- zinc-blende CdTe in F-43m: r2SCAN meta-GGA atomic volume 35.0 Å3/atom; vs measured: volume = 34.01 Å³/atom (diffraction)
- TiWO5 in Pmn2_1, +1% biaxial strain in the (001) plane: DFT (PBE) atomic volume 13.7 Å3/atom
- YSc2AlN4 in P1, P1 order with 50% unlike pairs: PET-OMAD-S (machine-learned potential) energy difference ΔE with respect to the Cm arrangement having 54% dissimilar-atom pairs 13.18 meV per atom
- Ta3NbN4 in P3m1: LAK DOS within ~0.2 eV of EF 0.183 states/eV per atom
- NbP (niobium phosphide) in P6_3/mmc: DFT (PBEsol) incompressibility 199 GPa; vs measured: NbP (I41md): bulk modulus = 207 GPa (synchrotron XRD in a diamond anvil cell)
- MgSiN2 in P3m1, at 3 GPa: rSCAN theoretical lowest direct bandgap 1.893 eV; vs measured: MgSiN2 (Pna21): smallest direct gap = 6.35 eV (film, optical transmittance)
- Pb5CdTe6 in C2/m, +1.5% uniaxial strain along [010]: HSEsol theoretical lowest direct bandgap 1.313 eV
- In3GaN3As in P3m1, +2% biaxial strain in the (11-20) plane: SevenNet-0 (machine-learned potential) (remark: doubtful: it relaxed to a cell whose proportions differ from the given one's by over 8%) atomic volume 17.7 Å3/atom